DFT results

According to r2SCAN, rhombohedral ordered Ga0.5Al0.5P in R3m, #160 (+1.5% (0001) biaxial strain) has a cell length a of 3.920 Å, a lattice constant c of 18.79 Å, a density ρ of 3.160 g/cm^3, a mean nearest-neighbour (NN) spacing of 2.368 Å, a shortest Ga–neighbor distance in the first coordination shell of 2.369 Å and a maximum first-shell Ga–neighbour separation r_max of 2.391 Å.
At the r2SCAN level, C54-Si2Ti (-0.8% (100) biaxial strain) shows a cell length a of 4.793 Å, a unit cell dimension b of 8.165 Å, a lattice constant c of 8.450 Å, a density ρ of 4.179 g/cm^3, a mean nearest-neighbour (NN) spacing of 2.515 Å and a shortest Ti–neighbor distance in the first coordination shell of 2.530 Å. Experiment gives Si2Ti (Fddd) a = 4.8, b = 8.27, c = 8.55 Å (quoted from Rosenkranz and Frommeyer, on the paper's own axes). Experiment gives unstrained Si2Ti (orthorhombic, Fddd) a density of 4 g/cm³.